Simulation summary

MoSe2Te2W in P-6m2, no. 187 by rVV10 → G_Hill 30.04 GPa, modulus of elasticity (Hill average) 73.91 GPa, C11 143.0 GPa, C12 34.03 GPa, C13 14.15 GPa
GeHfO4 in P-421m, no. 113 by MACE-MPA-0 (machine-learned potential) → B0 187 GPa; vs expt.: GeHfO4 (I41/a): bulk modulus 242 GPa (high-pressure angle-dispersive powder X-ray diffraction)